Computed values

1. ordered Hf0.25Ti0.75O2 (space group C2/m), +1.2% shear strain between [001] and [010]: GLLB-SC harmonic mean of the directional hole effective masses 2.281 m_0
2. ordered Mg0.5Zn0.5Te (space group Pmn21): GGA-PBEsol formation energy from the elements -0.59 eV/atom
3. CoNiO2 (space group R-3m): GGA-PBEsol theoretical band gap 0.00 eV
4. A15 AlNb3: rSCAN theoretical band gap 0.00 eV [lab value: band gap 0 eV (a metal, no gap)]
5. C2Hf5N3 (space group R-3m), -1.5% biaxial strain in the (0001) plane: SevenNet-l3i5 (machine-learned potential) mean atomic volume 11.8 Å³ per atom
6. ordered Sn0.5Ge0.25Si0.25 (space group R3m): RPBE formation energy from the elements 0.18 eV/atom
7. CdMg2O6Zn3 (space group Pmmm), +1.6% biaxial strain in the (001) plane: PBE0@PBE theoretical Eg (direct) 3.643 eV
8. Mn3Rh2Al3 (space group P-6m2): SevenNet-0 (machine-learned potential) single-crystal elastic constant C44 30.05 GPa
9. Al2RhRu (space group Fm-3m): PET-MAD-S 1.6 (machine-learned potential) isotropic aggregate VP 6.502 km s⁻¹, aggregate shear-wave velocity VS 3.691 km s⁻¹, θD^el 516.0 K
10. AlBiFe2O6 (space group R3): CHGNet 0.3.0 (machine-learned potential) mean atomic volume 11.4 Å³ per atom
11. Ir2Si (space group P63/mmc), at 20 GPa: DFT-LDA (remark: without LO-TO splitting) highest phonon wavenumber at q = 0 (without LO–TO splitting) 413 cm⁻¹
12. hcp Ru (space group P63/mmc), -1.6% biaxial strain in the (10-10) plane: GFN1-xTB (tight binding) strain energy per atom 10.59 meV per atom, average of the two in-plane principal stresses (tension taken as positive) -8.578 GPa
13. 2H-AlN, -1.6% uniaxial strain along [11-20]: GGA-PBEsol strain averaged over the two transverse directions 0.400 %
14. akimotoite (MgO3Si), +1% uniaxial strain along [0001]: PET-OMat-S (machine-learned potential) (remark: without LO-TO splitting) highest phonon wavenumber at q = 0 (without LO–TO splitting) 754 cm⁻¹ [lab value: unstrained MgO3Si (R-3): highest zone-centre phonon 802 cm⁻¹ (powder, 293 K, Raman spectroscopy)]
15. ordered Zr0.25Ti0.75Si (space group P21/m), +2.25% uniaxial strain along [010]: PET-MAD-S 1.6 (machine-learned potential) mean atomic volume 15.7 Å³ per atom
16. SSeW (space group Cm), +3% uniaxial strain along [010]: HSE06@PBE theoretical band gap 1.30 eV [lab value: SSeW (P3m1): optical gap 1.9 eV (film, 1 layer, 0 K, photoluminescence)]
17. wurtzite InSb, -0.8% biaxial strain in the (0001) plane: GGA-PBE out-of-plane strain normal to (0001) 0.392 %
18. CoFe (space group Cmmm), +4.5% uniaxial strain along [100]: MEAM (force field) strain energy per atom 6.170 meV per atom, stress along the uniaxial loading direction (positive for tension) 3.639 GPa
19. InCu7O4 (space group C2/m), +1.5% biaxial strain in the (001) plane: r²SCAN mean atomic volume 14.2 Å³ per atom
20. B32 AlLi, +2% uniaxial strain along [001]: PET-OMAD-S (machine-learned potential) mean atomic volume 15.9 Å³ per atom
21. ordered GaP0.75As0.25 (space group P-4m2), on the lattice of In4P3As: GGA-PBE theoretical band gap 0.00 eV [lab value: GaP0.75As0.25 (alloy, F-43m): band gap 2.12 eV (300 K, indirect, single-crystal epitaxial film, optical measurement)]
22. chalcopyrite As2CdSn: GGA-PBE mean atomic volume 29.7 Å³ per atom
23. Pd2Au3In2Si3 (space group P2/m): GGA-PBEsol formation energy from the elements -0.19 eV/atom
24. B2 CoGa (space group Pm-3m), +2% biaxial strain in the (110) plane: SevenNet-0 (machine-learned potential) (remark: without LO-TO splitting) highest phonon wavenumber at q = 0 (without LO–TO splitting) 202 cm⁻¹
25. theta-CuGa2, -1.5% biaxial strain in the (001) plane: vdW-DF-cx mean atomic volume 15.1 Å³ per atom [lab value: unstrained CuGa2 (P4/mmm): volume 15.59 Å³/atom (diffraction)]
26. Li4PbSiP4 (space group Amm2): GGA-PBE average DOS within approximately ±0.2 eV of the Fermi level 0.220 states/eV per atom
27. GeMg4O8Si (space group F-43m): GGA-PBEsol formation energy from the elements -2.66 eV/atom
28. ordered AlAs0.25P0.75 (space group P-43m), +0.75% biaxial strain in the (111) plane: GW (G0W0 from PBE) theoretical Eg (direct) 1.873 eV
29. CuLi2O8W2 (space group P-1): DFT-LDA largest atomic spin magnetic moment 0.000 μB [lab value: ordered moment 0.65 μB (for Cu, 1.5 K, neutron powder diffraction)]
30. ZrSiC2 (space group P3m1), +1.6% biaxial strain in the (0001) plane: r2SCAN+D3(BJ)-ATM electron effective mass m* 0.78 m_0
31. Au2GeS4Zn (space group I-42m): PET-MAD-S 1.6 (machine-learned potential) (remark: without LO-TO splitting) highest phonon wavenumber at q = 0 (without LO–TO splitting) 334 cm⁻¹
32. BiGeSbTe4 (space group I-4m2): DFT-LDA mean atomic volume 31.7 Å³ per atom